DFT results

MACE-MPA-0 (machine-learned potential) predicts that RbNa5As2 [Immm] has a volume per atom of 32 Å^3/atom.
DFT (PBEsol) predicts that Pb2Hg2SSe3 [P3m1] has a theoretical Eg of 0.3 eV.
SevenNet-l3i5 (machine-learned potential) predicts that InSiO3 [P-31m] (on the lattice of InGeO3) has a bulk modulus B of 78 GPa.
As measured, unstrained CrB2 (P6/mmm) has a volume of 7.82 Å³/atom (diffraction). PET-OMat-S (machine-learned potential) gives AlB2-type chromium diboride (+3% biaxial strain in the (0001) plane) a volume per atom of 8 Å^3/atom.
DFT (PBEsol) predicts that In8N2AsP3Sb2 [C2] has a volume per atom of 25 Å^3/atom.
r2SCAN+SOC gives Ta5Al [C2/m] (at 6 GPa) a volume per atom of 17 Å^3/atom.
PET-OMat-S (machine-learned potential) gives HfCoGe [Pnma] (+4.5% biaxial strain in the (010) plane) a strain energy of 38.92 meV per atom and an avg. in-plane stress (+ = tension) of 8.554 GPa.
DFT (PBEsol) predicts that Ba2Sr2Se3Te [Pmmm] has a volume per atom of 35 Å^3/atom.
When SiC (R3m) is measured, the volume is 10.33 Å³/atom (diffraction). DFT (r2SCAN) predicts that silicon carbide [P-4m2] has a volume per atom of 11 Å^3/atom.
DFT (PBEsol) gives Lu2ScO2 [I4/mmm] a c33 of 82.43 GPa, a c44 of 18.53 GPa, a VRH Poisson's ratio of 0.273, a vL (polycrystal) of 3.821 km/s, a transverse elastic wave velocity in the polycrystal of 2.134 km/s and a ΘD (elastic) of 255.9 K.
PET-OMat-S (machine-learned potential) gives MnFe4Pt15 [P4/mmm] a G_VRH of 79.39 GPa, a Young's modulus E in the Hill approximation of 210.4 GPa, a c11 of 271.3 GPa, a c12 of 166.2 GPa, a c13 of 165.3 GPa and a c33 of 270.9 GPa.
DFT (r2SCAN) predicts that SrMg4O5 [C2/m] (+4.5% biaxial strain in the (001) plane) has a volume per atom of 11 Å^3/atom.